Calculated properties

When AgNbO3 (Pbcm) is measured, the volume is 12.15 Å³/atom (292 K, diffraction).
Q: What does r2SCAN meta-GGA give for AgNbO3 (silver metaniobate) (R3c)?
A: The volume is 12 Å³/atom.

Task: estimate the r2SCAN with spin–orbit coupling result for Ba5In4Te4S7 (Imm2).
Answer: valence spin splitting 44 meV, valence spin splitting coefficient α 0.44 eV Å, conduction spin splitting 0.00 meV and conduction spin splitting coefficient α 0.18 eV Å

Q: What does r2SCAN+rVV10 give for CsYIn2Cl6 (R3)?
A: The mean Bader basin volume (Cs) is 38.8 Å³, the mean Bader basin volume (Y) is 14.2 Å³, the mean Bader basin volume (In) is 34.0 Å³ and the mean Bader basin volume (Cl) is 34.5 Å³.

Task: estimate the r2SCAN meta-GGA result for Hf4GeP (P4/mcc).
Answer: electrons per atom (filled shells, P 3p) 3.6 and band centre from the Fermi level (filled shells, P 3p) -4.87 eV